Simulation summary

When AuBe5-type ZrNi5 (F-43m) is calculated with r²SCAN+DMFT at 600 K with a fixed double counting, paramagnetic, the band gap of the paramagnetic state from DMFT is 0.0 eV, the maximum instantaneous local moment along a single axis (DMFT) is 1.01 Bohr magnetons and the largest persistent on-site moment along one axis in the paramagnetic DMFT solution is 0.31 Bohr magnetons. Experiment gives ZrNi5 (F-43m) a band gap of 0 eV (AuBe5 type, a metal, no gap). We ran PBEsol+DMFT at 600 K with a fixed double counting, paramagnetic on Ti3Sn (Cmcm) and found that its band gap of the paramagnetic state from DMFT is 0.0 eV, its DFT+DMFT mass enhancement factor is 1.34, its coefficient of the T-linear electronic heat capacity per formula unit in DMFT is 11.0 mJ/(mol K²), its maximum instantaneous local moment along a single axis (DMFT) is 1.70 Bohr magnetons and its largest persistent on-site moment along one axis in the paramagnetic DMFT solution is 0.28 Bohr magnetons. When Cd4Rh (No. 229) (double counting: fixed, kelvin: 600) is calculated with PBEsol+DMFT at 600 K with a fixed double counting, paramagnetic, the band gap of the paramagnetic state from DMFT is 0.0 eV, the DFT+DMFT mass enhancement factor is 1.03, the coefficient of the T-linear electronic heat capacity per formula unit in DMFT is 5.5 mJ/(mol K²), the largest persistent on-site moment along one axis in the paramagnetic DMFT solution is 0.00 Bohr magnetons and the maximum instantaneous local moment along a single axis (DMFT) is 0.95 Bohr magnetons. When Ni6Sc3Ge2 (No. 229) is calculated with PBEsol+DMFT at 600 K with a fixed double counting, paramagnetic, the band gap of the paramagnetic state from DMFT is 0.0 eV, the DFT+DMFT mass enhancement factor is 1.22, the coefficient of the T-linear electronic heat capacity per formula unit in DMFT is 21.5 mJ/(mol K²), the maximum instantaneous local moment along a single axis (DMFT) is 1.00 Bohr magnetons and the largest persistent on-site moment along one axis in the paramagnetic DMFT solution is 0.06 Bohr magnetons. We ran PBEsol+DMFT at 600 K with a fixed double counting, paramagnetic on WSc2C2 (No. 15) and found that its band gap of the paramagnetic state from DMFT is 0.0 eV, its DFT+DMFT mass enhancement factor is 1.02, its coefficient of the T-linear electronic heat capacity per formula unit in DMFT is 5.0 mJ/(mol K²), its maximum instantaneous local moment along a single axis (DMFT) is 1.69 Bohr magnetons and its largest persistent on-site moment along one axis in the paramagnetic DMFT solution is 0.06 Bohr magnetons. When Mn3Ga2Al2 (C2/m) is calculated with r²SCAN+DMFT at 600 K with a fixed double counting, paramagnetic, the band gap of the paramagnetic state from DMFT is 0.0 eV, the instantaneous local moment (DFT+DMFT) is 3.099 Bohr magnetons and the long-lived local magnetic moment (DMFT) is 2.74 Bohr magnetons. We ran r²SCAN+DMFT at 600 K with a fixed double counting, paramagnetic on MgMnGe (P4/nmm) and found that its band gap of the paramagnetic state from DMFT is 0.0 eV and its long-lived local magnetic moment (DMFT) is 2.75 Bohr magnetons. We ran PBEsol+DMFT at 600 K with a fixed double counting, paramagnetic on VHoB4 (No. 55) (remark: 4f levels left out; 4f moments left out) and found that its band gap of the paramagnetic state from DMFT is 0.0 eV, its DFT+DMFT mass enhancement factor is 1.23, its coefficient of the T-linear electronic heat capacity per formula unit in DMFT is 4.3 mJ/(mol K²), its instantaneous local moment (DFT+DMFT) is 1.775 Bohr magnetons and its long-lived local magnetic moment (DMFT) is 0.25 Bohr magnetons. When tetragonal Fe2B (No. 140) is calculated with r²SCAN+DMFT at 600 K with a fixed double counting, paramagnetic, the band gap of the paramagnetic state from DMFT is 0.0 eV. Experimentally, Fe2B (I4/mcm) has a band gap of 0 eV (a metal, no gap). We ran r²SCAN+DMFT at 600 K with a fixed double counting, paramagnetic on Cr4Ti2Si5 (No. 72) and found that its band gap of the paramagnetic state from DMFT is 0.0 eV, its DFT+DMFT mass enhancement factor is 1.27, its coefficient of the T-linear electronic heat capacity per formula unit in DMFT is 18.3 mJ/(mol K²), its maximum instantaneous local moment along a single axis (DMFT) is 1.93 Bohr magnetons and its largest persistent on-site moment along one axis in the paramagnetic DMFT solution is 0.30 Bohr magnetons. We ran PBEsol+DMFT at 600 K with a fixed double counting, paramagnetic on AlMoFe2 (No. 225) and found that its band gap of the paramagnetic state from DMFT is 0.0 eV, its DFT+DMFT mass enhancement factor is 2.11, its coefficient of the T-linear electronic heat capacity per formula unit in DMFT is 26.3 mJ/(mol K²), its maximum instantaneous local moment along a single axis (DMFT) is 1.86 Bohr magnetons and its long-lived local magnetic moment (DMFT) is 0.74 Bohr magnetons. When Rh2NiNb (No. 166) (double counting: fixed, kelvin: 600) is calculated with PBEsol+DMFT at 600 K with a fixed double counting, paramagnetic, the band gap of the paramagnetic state from DMFT is 0.0 eV, the DFT+DMFT mass enhancement factor is 1.37, the coefficient of the T-linear electronic heat capacity per formula unit in DMFT is 9.4 mJ/(mol K²), the largest persistent on-site moment along one axis in the paramagnetic DMFT solution is 0.20 Bohr magnetons and the maximum instantaneous local moment along a single axis (DMFT) is 1.72 Bohr magnetons. We ran PBEsol+DMFT at 600 K with a fixed double counting, paramagnetic on NiV2S4 (C2/m) and found that its band gap of the paramagnetic state from DMFT is 0.0 eV, its DFT+DMFT mass enhancement factor is 2.20, its coefficient of the T-linear electronic heat capacity per formula unit in DMFT is 43.0 mJ/(mol K²), its maximum instantaneous local moment along a single axis (DMFT) is 2.08 Bohr magnetons and its largest persistent on-site moment along one axis in the paramagnetic DMFT solution is 1.00 Bohr magnetons. When Sr3Ru2O7 (I4/mmm) (j: 0.53, double counting: following, bands: r2scan, kelvin: 600) is calculated with r²SCAN+DMFT at 600 K with J = 0.53 eV, paramagnetic, the band gap of the paramagnetic state from DMFT is 0.0 eV, the largest persistent on-site moment along one axis in the paramagnetic DMFT solution is 1.02 Bohr magnetons and the maximum instantaneous local moment along a single axis (DMFT) is 1.74 Bohr magnetons. When RuCo3Y3 (No. 63) is calculated with r²SCAN+DMFT at 600 K with a fixed double counting, paramagnetic, the band gap of the paramagnetic state from DMFT is 0.0 eV, the DFT+DMFT mass enhancement factor is 1.39, the coefficient of the T-linear electronic heat capacity per formula unit in DMFT is 24.7 mJ/(mol K²), the maximum instantaneous local moment along a single axis (DMFT) is 1.49 Bohr magnetons and the largest persistent on-site moment along one axis in the paramagnetic DMFT solution is 0.33 Bohr magnetons. When TiNdGe (No. 129) is calculated with PBEsol+DMFT at 600 K with a fixed double counting, paramagnetic (remark: 4f levels left out; 4f moments left out), the band gap of the paramagnetic state from DMFT is 0.0 eV, the DFT+DMFT mass enhancement factor is 1.27, the coefficient of the T-linear electronic heat capacity per formula unit in DMFT is 14.7 mJ/(mol K²), the maximum instantaneous local moment along a single axis (DMFT) is 1.67 Bohr magnetons and the largest persistent on-site moment along one axis in the paramagnetic DMFT solution is 0.43 Bohr magnetons. We ran PBEsol+DMFT at 600 K with a fixed double counting, paramagnetic on Ga6Fe6Hf (No. 71) and found that its band gap of the paramagnetic state from DMFT is 0.0 eV, its DFT+DMFT mass enhancement factor is 3.83, its coefficient of the T-linear electronic heat capacity per formula unit in DMFT is 265.8 mJ/(mol K²), its maximum instantaneous local moment along a single axis (DMFT) is 2.17 Bohr magnetons and its largest persistent on-site moment along one axis in the paramagnetic DMFT solution is 1.47 Bohr magnetons. When Ti2Nb2C3 (C2/m) is calculated with r²SCAN+DMFT at 600 K with a fixed double counting, paramagnetic, the band gap of the paramagnetic state from DMFT is 0.0 eV, the DFT+DMFT mass enhancement factor is 1.08, the coefficient of the T-linear electronic heat capacity per formula unit in DMFT is 5.4 mJ/(mol K²), the maximum instantaneous local moment along a single axis (DMFT) is 1.67 Bohr magnetons and the largest persistent on-site moment along one axis in the paramagnetic DMFT solution is 0.07 Bohr magnetons. We ran r²SCAN+DMFT at 600 K with a fixed double counting, paramagnetic on Mn3Co3Ga2 (R3m) (double counting: fixed, bands: r2scan, kelvin: 600) and found that its band gap of the paramagnetic state from DMFT is 0.0 eV, its largest persistent on-site moment along one axis in the paramagnetic DMFT solution is 3.24 Bohr magnetons and its maximum instantaneous local moment along a single axis (DMFT) is 3.48 Bohr magnetons. When Ni7Co4Fe (No. 2) is calculated with PBEsol+DMFT at 600 K with a fixed double counting, paramagnetic, the band gap of the paramagnetic state from DMFT is 0.0 eV, the maximum instantaneous local moment along a single axis (DMFT) is 2.71 Bohr magnetons and the largest persistent on-site moment along one axis in the paramagnetic DMFT solution is 2.45 Bohr magnetons. When TiHf4N4 (No. 87) (double counting: fixed, bands: r2scan, kelvin: 600) is calculated with r²SCAN+DMFT at 600 K with a fixed double counting, paramagnetic, the band gap of the paramagnetic state from DMFT is 0.0 eV, the DFT+DMFT mass enhancement factor is 1.10, the coefficient of the T-linear electronic heat capacity per formula unit in DMFT is 12.4 mJ/(mol K²) and the maximum instantaneous local moment along a single axis (DMFT) is 1.528 Bohr magnetons. When WRu3 (P-6m2) is calculated with PBEsol+DMFT at 600 K with a fixed double counting, paramagnetic, the band gap of the paramagnetic state from DMFT is 0.0 eV, the DFT+DMFT mass enhancement factor is 1.13, the coefficient of the T-linear electronic heat capacity per formula unit in DMFT is 11.0 mJ/(mol K²), the instantaneous local moment (DFT+DMFT) is 1.576 Bohr magnetons and the long-lived local magnetic moment (DMFT) is 0.11 Bohr magnetons. When G-phase Co16Zr6Si7 is calculated with PBEsol+DMFT at 600 K with a fixed double counting, paramagnetic, the band gap of the paramagnetic state from DMFT is 0.0 eV, the DFT+DMFT mass enhancement factor is 1.43, the coefficient of the T-linear electronic heat capacity per formula unit in DMFT is 117.3 mJ/(mol K²), the maximum instantaneous local moment along a single axis (DMFT) is 1.42 Bohr magnetons and the largest persistent on-site moment along one axis in the paramagnetic DMFT solution is 0.30 Bohr magnetons. When Co8H (No. 164) is calculated with PBEsol+DMFT at 600 K with a fixed double counting, paramagnetic, the band gap of the paramagnetic state from DMFT is 0.0 eV, the DFT+DMFT mass enhancement factor is 2.03, the coefficient of the T-linear electronic heat capacity per formula unit in DMFT is 121.1 mJ/(mol K²), the maximum instantaneous local moment along a single axis (DMFT) is 1.62 Bohr magnetons and the largest persistent on-site moment along one axis in the paramagnetic DMFT solution is 0.77 Bohr magnetons. When Fe7Al12 (P-1) is calculated with r²SCAN+DMFT at 600 K with a fixed double counting, paramagnetic, the band gap of the paramagnetic state from DMFT is 0.0 eV, the maximum instantaneous local moment along a single axis (DMFT) is 1.92 Bohr magnetons and the largest persistent on-site moment along one axis in the paramagnetic DMFT solution is 0.99 Bohr magnetons. We ran r²SCAN+DMFT at 600 K with a fixed double counting, paramagnetic on SnNi2Sc2 (No. 127) and found that its band gap of the paramagnetic state from DMFT is 0.0 eV, its DFT+DMFT mass enhancement factor is 1.10, its coefficient of the T-linear electronic heat capacity per formula unit in DMFT is 8.9 mJ/(mol K²), its maximum instantaneous local moment along a single axis (DMFT) is 0.96 Bohr magnetons and its largest persistent on-site moment along one axis in the paramagnetic DMFT solution is 0.00 Bohr magnetons. We ran PBEsol+DMFT at 600 K with no U on the anions and a fixed double counting, paramagnetic on CuCo3N (No. 221) (double counting: fixed, bands: pbesol, kelvin: 600) and found that its band gap of the paramagnetic state from DMFT is 0.0 eV, its DFT+DMFT mass enhancement factor is 2.59, its coefficient of the T-linear electronic heat capacity per formula unit in DMFT is 96.2 mJ/(mol K²), its largest persistent on-site moment along one axis in the paramagnetic DMFT solution is 0.76 Bohr magnetons and its maximum instantaneous local moment along a single axis (DMFT) is 1.56 Bohr magnetons. When CrTiAs (No. 189) is calculated with r²SCAN+DMFT at 600 K with a fixed double counting, paramagnetic, the band gap of the paramagnetic state from DMFT is 0.0 eV and the long-lived local magnetic moment (DMFT) is 1.08 Bohr magnetons. When Dy2Mo2O7 (Fd-3m) (j: 0.1, double counting: following, bands: pbesol, kelvin: 600) is calculated with PBEsol+DMFT at 600 K with J = 0.1 eV, paramagnetic (remark: 4f levels left out; 4f moments left out), the band gap of the paramagnetic state from DMFT is 0.0 eV, the DFT+DMFT mass enhancement factor is 1.84, the coefficient of the T-linear electronic heat capacity per formula unit in DMFT is 51.2 mJ/(mol K²), the largest persistent on-site moment along one axis in the paramagnetic DMFT solution is 0.76 Bohr magnetons and the maximum instantaneous local moment along a single axis (DMFT) is 1.64 Bohr magnetons. Experimentally, Dy2Mo2O7 (Fd-3m) has a band gap of 0.17 eV (single crystal, 10 K, optical conductivity). When Ti4Cr2Ge5 (Ibam) (u: 5.9, double counting: fixed, bands: pbesol, kelvin: 600) is calculated with PBEsol+DMFT at 600 K with U = 5.9 eV and a fixed double counting, paramagnetic, the band gap of the paramagnetic state from DMFT is 0.0 eV, the DFT+DMFT mass enhancement factor is 1.59, the coefficient of the T-linear electronic heat capacity per formula unit in DMFT is 32.8 mJ/(mol K²), the largest persistent on-site moment along one axis in the paramagnetic DMFT solution is 0.93 Bohr magnetons and the maximum instantaneous local moment along a single axis (DMFT) is 2.263 Bohr magnetons. We ran r²SCAN+DMFT at 600 K with a fixed double counting, paramagnetic on NdNiC2 (Amm2) (double counting: fixed, bands: r2scan, kelvin: 600) (remark: 4f levels left out) and found that its band gap of the paramagnetic state from DMFT is 0.0 eV and its DFT+DMFT mass enhancement factor is 1.06. We ran r²SCAN+DMFT at 600 K with a fixed double counting, paramagnetic on Ba2MnS3 (Pnma) and found that its band gap of the paramagnetic state from DMFT is 1.9 eV, its maximum instantaneous local moment along a single axis (DMFT) is 4.50 Bohr magnetons and its long-lived local magnetic moment (DMFT) is 4.45 Bohr magnetons.